Crystal & Symmetry & System & Theory & Volume [Å³/atom] & lab value \\
\hline
ZnGaAlSeS2Te & P1 & - & AM05 & 24.3 & - \\
InAsS & P21/m & - & SCAN+rVV10 & 21.7 & - \\
GaAlB3N5 & No. 160 & - & MS0 & 7.8 & - \\
chalcopyrite MgSiP2 & I-42d & -2.25% uniaxial strain along [001] & DFT (PBEsol) & 20.6 & unstrained MgSiP2 (I-42d): volume 20.65 Å³/atom (diffraction) \\